Calculated properties

CsSi2O4(OH) (C2/m, no. 12) was studied in HSE06, where its calculated Eg equals 6.29 eV.
Within HSE06, Ba4Si3Br2 (P2_1/m, no. 11) is found to have a calculated Eg of 0.00 eV.
Within r2SCAN, NdP5 (P2_1/m, no. 11) (remark: 4f levels left out) is found to have a calculated Eg of 0.17 eV.
YRh2Si2 (I4/mmm, no. 139) was studied in r2SCAN, where its calculated Eg equals 0.00 eV.
Within HSE06, Heusler Ru2CrGe is found to have a calculated Eg of 0.35 eV.
NbAg2 (P6/mmm) was studied in r2SCAN, where its calculated Eg equals 0.00 eV.
CaRuO4 (P-1, no. 2) was studied in r2SCAN, where its calculated Eg equals 0.96 eV.
monoclinic Cu2SiS3 was studied in r2SCAN, where its calculated Eg equals 1.62 eV. Measurements on it find a band gap of 2.56 eV (powder).
Mg4VO5 (R-3m, no. 166) was studied in r²SCAN+U, where its calculated Eg equals 2.46 eV.
Within HSE06, La5O2NS4 (C2/m) is found to have a calculated Eg of 2.29 eV.
Within HSE06, Ag2MnSiSe4 (Pc) is found to have a calculated Eg of 2.24 eV.
Within r2SCAN, Ruddlesden-Popper SrSm2Al2O7 (remark: 4f levels left out) is found to have a calculated Eg of 4.08 eV.
Within HSE06, Ca2Al2Sn2O9 (Pbcn, no. 60) is found to have a calculated Eg of 4.90 eV.
Within HSE06, Zn3MnS4 (P3m1) is found to have a calculated Eg of 3.44 eV.
Within r²SCAN+U, spinel MnRh2O4 is found to have a calculated Eg of 1.31 eV.
Within HSE06, AlSiP (R3m) is found to have a calculated Eg of 1.75 eV.
SrMg5Hg2 (Immm, no. 71) was studied in HSE06, where its calculated Eg equals 0.00 eV.
Within GW (G0W0@r²SCAN), CS2O3F2 (P3121) is found to have a calculated Eg of 5.74 eV.
Within r2SCAN, MgAgAs-type ScAuSn is found to have a calculated Eg of 0.23 eV.
Within HSE06, NaTl2ScF6 (Fm-3m, no. 225) is found to have a calculated Eg of 5.72 eV.
Ca3Zr2O7 (Cmcm, no. 63) was studied in G0W0 with spin-orbit coupling, where its calculated Eg equals 5.76 eV.
Within r2SCAN, Cr23C6-type Ni23B6 is found to have a calculated Eg of 0.00 eV.
Ag2MgSiSe4 (I-42m, no. 121) was studied in an optimally tuned hybrid with spin-orbit coupling, where its calculated Eg equals 2.35 eV.
Within r2SCAN, Nd3CoGe2 (Pnma, no. 62) (remark: 4f levels left out) is found to have a calculated Eg of 0.00 eV.